{"formula": "In7Cl9", "sg": "No. 205", "case": "(110) surface", "xc": "r²SCAN+rVV10", "surface formation energy [J/m²]": 0.26}
{"formula": "Ca4Sb3", "sg": "No. 220", "xc": "r2SCAN", "shear modulus μ [GPa]": 20, "E [GPa]": 52}
{"formula": "BaIn2Te4", "sg": "No. 97", "xc": "r2SCAN", "heat of formation [eV per atom]": -0.97}
{"formula": "EuB2O4", "sg": "No. 56", "xc": "r²SCAN, without spin-orbit coupling, averaged at 300 K, over all directions", "remark": "or more", "mean hole effective mass mh* [m₀]": 50.00}
{"formula": "GdHg8P15", "sg": "No. 156", "xc": "r²SCAN+rVV10", "density [g/cm³]": 6.84, "signed distance to the hull of all other phases (positive above) [meV atom⁻¹]": 138, "cohesive energy [eV per atom]": 2.67, "electronic density of states at the Fermi level N(EF) [per eV per atom]": 0.02}
{"formula": "CaYSi2Te6", "sg": "No. 149", "xc": "r²SCAN+rVV10", "magnetic moment [Bohr magnetons per atom]": 0.00}
{"formula": "NaReN2", "sg": "No. 194", "case": "(10-14) surface", "xc": "r²SCAN+rVV10", "surface formation energy [J/m²]": 2.18}
{"formula": "NiPtTe2", "sg": "R3m", "xc": "r²SCAN+rVV10", "compression modulus [GPa]": 64}
{"formula": "Ag2Te3O8", "sg": "No. 14", "xc": "r2SCAN", "magnetic moment [Bohr magnetons per atom]": 0.00}
{"formula": "SrCu2Al2", "sg": "No. 139", "case": "(105) surface", "xc": "r2SCAN", "surface formation energy [J/m²]": 1.12}
{"formula": "LiMnSb3O10", "sg": "P42nm", "xc": "r²SCAN+U", "compression modulus [GPa]": 183}
{"formula": "HfSiO4", "sg": "No. 141", "xc": "PBEsol", "heat of formation [eV per atom]": -3.25, "experimental value": "formation enthalpy -2050 kJ/mol (powder, 298 K, drop solution calorimetry)"}